Task: estimate the HSE06+D3(BJ) result for a Ge-on-B substitution (site 2 of 2) in BS2 (P21/c, No. 14) (1 in 8) (remark: doubtful: a hybrid seldom loses a moment, so this one has probably kept a false state from its start).
Answer: theoretical widest band gap in the vicinity of the Fermi level 2.216 eV, theoretical gap between the highest occupied and lowest unoccupied levels 0.000 eV, total magnetization of the cell 0.000 Bohr magnetons and highest spin magnetic moment among all atomic sites 0.000 Bohr magnetons

Q: What does PBEsol give for the rock salt NaCl (0 0 1) surface (Fm-3m, No. 225) (5.6 Å film)?
A: The ionization potential is 6.82 eV.
When NaCl (Fm-3m) is measured, the ionisation energy is 9 eV.

Task: estimate the r2SCAN result for Rh substituting for Ir (site 2 of 3) in W2Ir5Pt (Amm2) (1 in 20).
Answer: substitution energy E_sub -0.04 eV

Task: estimate the PBEsol result for a (001) film of ScTi3 (about 9 Å thick ({0001} on the underlying hexagonal axes), with Y for the outermost Sc).
Answer: electron work function 3.58 eV

Q: What does MACE-MPA-0 (machine-learned potential) give for a neutral Zr antisite on the Fe site in ordered Zr0.25Ti0.75Fe (P4/mmm, No. 123) (32-atom cell, from the pure elements)?
A: The formation energy is 2.75 eV.

Task: estimate the HSE06 result for Sr2Ta2O7 (Cmcm, No. 63).
Answer: theoretical E_gap 4.39 eV
When Sr2Ta2O7 (Cmcm) is measured, the band gap is 4.6 eV.

Q: What does PBEsol give for Co2Ni2PdSi10 (Imm2, No. 44)?
A: The theoretical E_gap is 0.00 eV.

Task: estimate the r2SCAN result for the (11-20) surface of ScAgGa (P63/mmc) (4.4 Å film).
Answer: surface energy per unit area 1.28 J/m2

Task: estimate the HISS result for NaMg2InSe4 (I-42m, No. 121).
Answer: theoretical minimum direct band gap 3.385 eV and hole effective mass (harmonic mean over directions) 0.626 m_0

Task: estimate the HSE06+D3 result for a sheet of NbS2H (R3m) (4 layers) (remark: doubtful).
Answer: ionization potential 6.61 eV

Q: What does HISS give for Cd substituting for Ga in Y3NiIn2Ga3 (P31m) (1 in 9)?
A: The density of states within about 0.4 eV of the Fermi energy is 0.267 states/eV per atom.

Q: What does HISS+SOC give for the VIr2Al8 (0 0 1) surface (Immm, No. 71) (11.1 Å film)?
A: The electron work function is 4.67 eV.

Task: estimate the r²SCAN+rVV10 result for the CaNiO3 (11-20) surface (R-3c, No. 167) (10.6 Å film).
Answer: E_vac − E_CBM 6.48 eV

Task: estimate the HISS result for the (110) surface of ScAu2Zn (Fm-3m) (9.2 Å film) (remark: doubtful: it includes the strain energy of another functional's geometry).
Answer: surface energy per unit area 1.17 J/m2

Q: What does HSE06 give for Ti4AlSiC2 (P-6m2) (remark: doubtful: it includes the strain energy of another functional's geometry)?
A: The formation enthalpy is -0.88 eV/atom.

Task: estimate the LDA result for the BaCuSi (11-20) surface (P-6m2, No. 187) (6.2 Å film).
Answer: density of states within about 0.2 eV of the Fermi energy 0.707 states/eV per atom

Q: What does r²SCAN+D3(BJ) give for a freestanding sheet of SnZnSe2 (P63mc, No. 186) (1 layer) (remark: doubtful)?
A: The ionization potential is 6.44 eV.

Task: estimate the PET-OMat-S (machine-learned potential) result for the Sc2ZrNiAu2Al3 (0 1 0) surface (Amm2, No. 38) (18.7 Å film).
Answer: surface energy per unit area 1.45 J/m2

Q: What does PBEsol+DMFT give for the Sc3Mn2PdGe3 (0 1 0) surface (Amm2, No. 38) (16.9 Å film) (remark: not the ground state)?
A: The max. long-lived d moment (PM state) is 3.414 Bohr magnetons and the maximum equal-time d-shell moment is 3.585 Bohr magnetons.

Task: estimate the vdW-DF3-opt2 result for a neutral Au vacancy in Ba2AuCu (Amm2) (24-atom cell).
Answer: density of states within about 0.4 eV of the Fermi energy 0.771 states/eV per atom

Task: estimate the HSE06 result for a (001) slab of GeO2 (about 10 Å thick, with Te for the outermost O).
Answer: theoretical E_gap 2.42 eV

Task: estimate the PBEsol result for the MgBe2Te3 (0 1 0) surface (Cc, No. 9) (6.3 Å film).
Answer: E_vac − E_CBM 3.72 eV

Q: What does PBEsol give for the PdNiGe2 (0 1 0) surface (P21/m, No. 11) (3.5 Å film)?
A: The electron work function is 4.90 eV.

Q: What does HISS+SOC give for Ag2SiSe3 (P21/c)?
A: The theoretical minimum direct band gap is 2.235 eV.